SrIrO3 (P63mc) was studied in PBEsol, where its calculated bandgap equals 0.00 eV. Experiment gives SrIrO3 (Pnma) a band gap of 0 eV (a metal, no gap).
Within r²SCAN, a neutral Bi vacancy (5-fold site) in CuHf2Bi3 (P-4m2) (24-atom cell) is found to have a mean radial shift ⟨Δr⟩ of the defect's first neighbours (negative if inward) of 0.154 Å and a maximum change in position of a host atom of 0.495 Å.
A neutral Zn vacancy in SrAg2Zn (R3m) (32-atom cell, from the pure elements) was studied in HSE06 (remark: doubtful: it includes the strain energy of another functional's geometry), where its energy of formation equals 0.66 eV.
Substitutional Re on the W site (Re_W) in cubic tungsten trioxide (doped with 11.1% rhenium) was studied in PBE0, where its calculated energy gap between occupied and unoccupied states equals 0.000 eV.
Within r2SCAN+SOC, Sc9Bi3CN2 (P-3m1) is found to have a calculated bandgap of 0.00 eV.
KLaYMnO5 (Imm2) was studied in r²SCAN, where its calculated bandgap equals 0.00 eV.
Within BLYP, the (100) surface of WPtAu (P4/nmm) (5.5 Å film) (remark: doubtful: it includes the strain energy of another functional's geometry) is found to have a surface energy per unit area of 0.97 J/m2.
Within LDA, neutral antisite Al on the Ti sublattice (Al_Ti) in TiRhCuAl (F-43m) (32-site supercell) is found to have a DOS near EF (about ±0.4 eV) of 0.652 states/eV per atom.
Within r²SCAN, V substituting for Mo (site 4 of 4) in W5Mo7 (P2/m) (1 in 14) is found to have a ΔE_sub of -0.49 eV.
Within optB88-vdW, a (110) slab of MgZrPdCu (F-43m) (film thickness 11.3 Å) (remark: doubtful: it includes the strain energy of another functional's geometry) is found to have a surface energy per unit area of 1.49 J/m2.
Within PBEsol+DMFT, substitutional Ag on the Cu site (Ag_Cu) in Cu2InFeSe4 (I-42m) (substituted fraction x = 1/8) is found to have a largest screened d-shell local moment in the paramagnetic phase of 3.206 Bohr magnetons and a largest instantaneous d-shell moment m_inst of 3.304 Bohr magnetons.
A (110) slab of Ta4WRu (P4/mmm) (film thickness 6.8 Å) was studied in r2SCAN+SOC (remark: doubtful: it includes the strain energy of another functional's geometry), where its surface energy per unit area equals 3.03 J/m2.
A (100) slab of Co2Ni (I4/mmm) (film thickness 6.1 Å) was studied in PET-OMat-S (machine-learned potential), where its surface energy per unit area equals 2.48 J/m2.
Substitutional Au on the Ni site (Au_Ni) (next to 12 Al) in Ni3Al8 (C2/m) (substituted fraction x = 1/9) was studied in r2SCAN+rVV10, where its DOS near EF (about ±0.4 eV) equals 0.451 states/eV per atom.
Substitutional Mo on the vanadium site (Mo_V) (site 1 of 2) in ordered Hf0.5Ti2.5VN2 (Pm) (doped with 16.7% molybdenum) was studied in PBEsol, where its DOS near EF (about ±0.4 eV) equals 0.559 states/eV per atom.
Within r²SCAN, a (110) slab of Ca3ZrPd4 (P4/mmm) (film thickness 9.6 Å) (remark: doubtful) is found to have a DOS near EF (about ±0.2 eV) of 0.529 states/eV per atom.
Sn2SiTe2SeS (Cm) was studied in B3LYP (remark: doubtful: it includes the strain energy of another functional's geometry), where its excess enthalpy over a mechanical mixture of Cm Sn2SiSe3S and Cm Sn2SiTe3S equals 15.3 meV atom⁻¹.
ordered Cs0.5K0.5MgSb0.5As0.5 (Imm2) was studied in HSE06, where its avg. distance from As to its 4 NNs equals 2.727 Å.
A (101) slab of AuGaSe2 (P42/m) (film thickness 17.6 Å) was studied in HSE06, where its surface energy per unit area equals 0.23 J/m2.
An atomically thin sheet of AsS2 (C2) (1L nanosheet) was studied in HSE06+D3, where its calculated bandgap equals 3.23 eV.
The (110) surface of ScNiAl4 (P21/m) (3.8 Å film) was studied in HSE06 (remark: doubtful: it includes the strain energy of another functional's geometry), where its surface energy per unit area equals 1.70 J/m2.
Within SG4, substitutional Cl on the F site (Cl_F) (3-fold site) in LiSr3Be3B3O9F4 (R3m) (substituted fraction x = 1/8) is found to have a ΔE_sub of 4.19 eV.
Within PET-MAD-S 1.6 (machine-learned potential), ordered Ta0.5Nb0.5As (Pc) is found to have an average volume per atom of 17.5 Å^3/atom.
A neutral C interstitial in γ′-Ni3Al (Pm-3m) (32-atom cell) was studied in PBEsol, where its DOS near EF (about ±0.4 eV) equals 0.883 states/eV per atom, its net spin magnetic moment per cell equals 0.003 Bohr magnetons and its maximum atom-resolved spin moment equals 0.000 Bohr magnetons.